First-principles data

1. Sn₃MgO₄ [Pm]: revTPSS calculated minimum direct energy gap 1.155 eV
2. Pb2TiSnO6 [Pmm2]: SevenNet-0 (machine-learned potential) cell volume per atom 14 A^3/atom
3. MnMo [R3̄m]: GGA-PBE (remark: not the ground state) cell volume per atom 14 A^3/atom
4. ordered Sn₀.₅Ge₀.₅ [P6₃/mmc]: GGA-PBEsol (remark: doubtful) average v_F 10.52 10⁵ m/s
5. PbSnMgBr₆ [P312], under 8 GPa: PET-OMAD-S (machine-learned potential) cell volume per atom 26 A^3/atom
6. Hf₂PbSrO₆ [I4̄2m]: WC (remark: doubtful) hole effective mass (harmonic mean over directions) 1.701 m_e
7. LiCaN [Pnma], +2% biaxial strain in the (001) plane: GW (G₀W₀@PBE) calculated minimum direct energy gap 2.009 eV
8. 2H-gallium(III) arsenide: GGA-PBEsol calculated electronic band gap 0.4 eV; vs measured: GaAs (phase not stated): band gap = 1.4 eV (direct, absorption edge)
9. ordered In₀.₇₅Ga₀.₂₅N [P3m1]: SevenNet-0 (machine-learned potential) lowest q = 0 optical phonon frequency ν_opt (minus sign if imaginary) 60.05 cm-1
10. ordered Zn₀.₅Cd₀.₅CO₃ [R3̄]: GGA-PBE calculated electronic band gap 3.1 eV
11. HfZrGe2O8 [I-4]: SevenNet-0 (machine-learned potential) stiffness matrix element C44 66.23 GPa, ν_VRH 0.331, longitudinal sound speed in the polycrystalline material 6.689 km/s, polycrystalline transverse sound velocity 3.365 km/s, Debye temperature from elastic constants 510.1 K
12. In2AsSb [Cm]: GGA-PBEsol cell volume per atom 25 A^3/atom
13. TiLaO₂Te [P4/mmm]: GGA-PBEsol E_f -1.9 eV atom⁻¹
14. δ-titanium mononitride, under uniaxial strain of +1% in the [001] direction: GGA-PBE (remark: without LO-TO splitting) highest-frequency Γ mode without LO–TO splitting 515 cm-1
15. titanium orthosilicate [P2/c], under 4 GPa: MS2 (remark: doubtful) electron band mass 2.38 m_e
16. ordered In₀.₅Al₀.₅N [Cm], under uniaxial strain of -3% in the [100] direction: RPBE electron band mass 0.15 m_e
17. Zr₂HfPb₃O₉ [P3m1]: r2SCAN+rVV10 hole effective mass (harmonic mean over directions) 0.867 m_e
18. ordered Na₀.₅Li₀.₅Sn₂O₃ [P3̄m1]: GGA-PBE (remark: doubtful) unit-cell parameter c 20.39 Å
19. RhHfGe [P6̄2m], under 4 GPa: GGA-PBE density of states within about 0.2 eV of the Fermi energy 0.636 states/eV per atom
20. Cu₃Ba₂ScO₇ [Pmmm]: GGA-PBEsol E_f -1.8 eV atom⁻¹
21. ordered Cd₀.₅Hg₀.₅S [Cm], under uniaxial strain of +0.5% in the [100] direction: GLLB-SC electron band mass 0.10 m_e
22. YLuSi2O7 [C2/m]: GGA-PBE E_f -3.3 eV atom⁻¹
23. Zn₅Cu₄Ni [P4/mmm]: GGA-PBE cell volume per atom 13 A^3/atom
24. PtZrGe [P4̄3m]: GGA-PBEsol cell volume per atom 20 A^3/atom; vs measured: PtZrGe (Pnma): volume = 16.91 Å³/atom (295 K, diffraction)
25. rock-salt lanthanum monotelluride: GGA-PBE stiffness matrix element C44 8.43 GPa
26. CaLiP [P6̄2m], (0001) biaxial strain, ε = +1%: AM05 hole effective mass (harmonic mean over directions) 0.317 m_e, elastic strain energy 1.191 meV/atom, average in-plane stress (tensile positive) 1.022 GPa
27. MnV₃O₄F₄ [Ama2]: PBE+U length of lattice vector a 12.51 Å, lattice constant b 6.679 Å, unit-cell parameter c 6.639 Å
28. SnGe3Si2N8 [Pm]: MACE-MPA-0+D3(BJ) (machine-learned potential) cell volume per atom 12 A^3/atom
29. RuHfSr₂O₆ [I4/m], (100)-plane biaxial strain: +2%, cell clamped out of plane: RPBE net magnetization 0.2 μB/atom
30. tantalum dioxide fluoride [P4/mmm], under uniaxial strain of -3.6% in the [001] direction: PET-MAD-S 1.6 (machine-learned potential) (remark: without LO-TO splitting) highest-frequency Γ mode without LO–TO splitting 636 cm-1
31. silicon dioxide [P1], (001) biaxial strain, ε = -1%: PET-MAD-S 1.6 (machine-learned potential) cell volume per atom 17 A^3/atom; vs measured: unstrained SiO2 (P1): volume = 14.74 Å³/atom (diffraction)
32. WTaSe2Te2, sheet: r²SCAN (remark: doubtful) E_vac − E_F 4.8 eV